zirconium monosulfide [P4/nmm], +6.75% shear strain between [100] and [001]; DFT (PBE) (remark: doubtful: the cells may differ in a second way, such as a distortion that only some of them made, so their differences needn't come from the stated change); density of states within about 0.2 eV of the Fermi level: 0.531 states/eV per atom; mean Fermi velocity: 4.543 10⁵ m/s; energy relative to the unstrained cell: 4.245 meV/atom; shear stress: 2.312 GPa
TaNbC2 [P-3m1]; DFT (PBEsol); density of states within about 0.2 eV of the Fermi level: 0.457 states/eV per atom; mean Fermi velocity: 4.232 10⁵ m/s; shear modulus (Hill average): 168.6 GPa; Young's modulus (Hill average): 426.4 GPa; elastic constant C11: 517.4 GPa; elastic constant C12: 142.9 GPa
hcp scandium, at 6 GPa; DFT-LDA; density of states within about 0.2 eV of the Fermi level: 1.713 states/eV per atom; mean Fermi velocity: 2.825 10⁵ m/s
Hf2TiC3 (hafnium titanium carbide) [P-3m1]; DFT (PBE); density of states within about 0.2 eV of the Fermi level: 0.146 states/eV per atom
Ti-Ru-Ag-Al compound TiRuAgAl [I-4m2]; DFT-LDA; density of states within about 0.2 eV of the Fermi level: 0.672 states/eV per atom; mean Fermi velocity: 3.417 10⁵ m/s
Ta2WN3 [P-6]; DFT (r2SCAN); density of states within about 0.2 eV of the Fermi level: 0.360 states/eV per atom; shear modulus (Hill average): 146.6 GPa; Young's modulus (Hill average): 383.0 GPa; elastic constant C11: 493.0 GPa; elastic constant C12: 264.7 GPa; elastic constant C13: 209.8 GPa
breithauptite (nickel monoantimonide); TPSS; density of states within about 0.2 eV of the Fermi level: 0.498 states/eV per atom; mean Fermi velocity: 6.292 10⁵ m/s
NbIr [P4/mmm]; vdW-DF-cx; density of states within about 0.2 eV of the Fermi level: 0.802 states/eV per atom; mean Fermi velocity: 6.266 10⁵ m/s; Drude plasma energy (mean over directions): 7.928 eV; Drude plasma energy (in the basal plane): 7.983 eV; Drude plasma energy (along c): 7.818 eV; resistivity times mean free path, ρλ (mean over directions): 5.746 10⁻¹⁶ Ω m²
Ti3BPb [Pm-3m]; LDA (VWN); density of states within about 0.2 eV of the Fermi level: 0.762 states/eV per atom
Mo-Ru compound MoRu2 [I4/mmm]; DFT (PBE); density of states within about 0.2 eV of the Fermi level: 1.330 states/eV per atom; mean Fermi velocity: 4.243 10⁵ m/s
rock-salt hafnium(III) nitride; AM05; density of states within about 0.2 eV of the Fermi level: 0.293 states/eV per atom; mean Fermi velocity: 11.28 10⁵ m/s; Drude plasma energy (mean over directions): 9.452 eV; resistivity times mean free path, ρλ (mean over directions): 6.504 10⁻¹⁶ Ω m² [observed: HfN (Fm-3m): plasma energy 7.3 eV (film, 295 K, Drude-Lorentz fit to published optical spectra)]
fcc iridium, +3% biaxial strain in the (001) plane, other dimensions held; DFT (r2SCAN); density of states within about 0.2 eV of the Fermi level: 0.976 states/eV per atom; mean Fermi velocity: 7.485 10⁵ m/s; Drude plasma energy (mean over directions): 10.18 eV; Drude plasma energy (in the basal plane): 10.25 eV; Drude plasma energy (along c): 10.04 eV; resistivity times mean free path, ρλ (mean over directions): 3.885 10⁻¹⁶ Ω m² [observed: Ir (Fm-3m): product of resistivity and mean free path 3.8 10⁻¹⁶ Ω m² (film, 295 K, by Fuchs' model, Fuchs-Sondheimer fit of resistivity against thickness)]